Compound	Symmetry	Method	Modulus of elasticity in shear [GPa]	Young's modulus of elasticity [GPa]	lab value
Ca3WO6	Pc	r2SCAN+U	62	160	-
F3 Mg1 O3 Sn1 V1	P2₁/c, No. 14	r²SCAN	71	183	-
B1 F4 N1 O1	P2₁2₁2₁, No. 19	r2SCAN+D3	9	25	-
Ca2 In1 La1 Te4	I4/mmm, No. 139	r²SCAN	21	53	-
Al2 Be1 Se4	Fd3̄m, No. 227	r²SCAN	50	124	-
Mo2 Re1 Si1	P4₂/mmc, No. 131	PBEsol	128	336	-
Be2 O4 Si1	Pnma, No. 62	r²SCAN	100	241	Be2 O4 Si1 (R-3): shear modulus 98.9 GPa (isotropic average of measured elastic constants)
Gd3PSe3	Pm-3m	r²SCAN	45	112	-
Rh1 Ru3 Sb9 Te3	R3, No. 146	r²SCAN	64	158	-
β-V₂O₅	P2₁/m, No. 11	r2SCAN+rVV10	48	115	-
Ag2ZnO2	P21/c	r²SCAN	22	59	-
Mo7 Nd7 O30	R3̄, No. 148	r2SCAN+U	61	159	-
Pd3Se2	R32	r²SCAN	33	89	-
Cd2 La1 Na1 S2 Te2	R3̄m, No. 166	r2SCAN+rVV10	15	40	-
Sb1 Sn3 Te2	Immm, No. 71	r2SCAN+rVV10	25	65	-
Hg1 Li1 S4 Ta1	I4̄, No. 82	r2SCAN+rVV10	12	31	-
In1 N2 Th1 Y2	P6₃/mmc, No. 194	PBEsol	63	158	-
Cs2BrCl5	P21/m	r2SCAN+rVV10	4	11	-
AgTe	P-3m1	r2SCAN+rVV10	3	9	-
Hf2 Mn1 S4	Fd3̄m, No. 227	r²SCAN	25	69	-
As2 Ba4 Pd1	I4̄2d, No. 122	r2SCAN+rVV10	18	46	-
wurtzite MgSe	-	r2SCAN+rVV10	17	45	-
In1 N1	Pm3̄n, No. 223	r²SCAN	37	99	-
Mo2 Ru1 Se4	P1̄, No. 2	r2SCAN+rVV10	33	82	-
B2 Be1 O4	Pmn2₁, No. 31	r²SCAN	156	377	-
As1 Cu1 S1	Imm2, No. 44	r2SCAN+rVV10	36	94	-
Mg1 Pt1 S3	R3̄, No. 148	r2SCAN+rVV10	39	104	-
S1 Sc2 Se1	P6₃/mmc, No. 194	r²SCAN	59	147	-
Co1 Cu1 O2	C2/m, No. 12	r2SCAN+U	61	163	-
Bi4As4O11S	P1	r2SCAN+D4	21	51	-
Ca1 Ni1 Pb3	Pm3̄m, No. 221	r²SCAN	7	21	-
Cu3Mg2SbO6	R-3c	r2SCAN+rVV10	55	144	-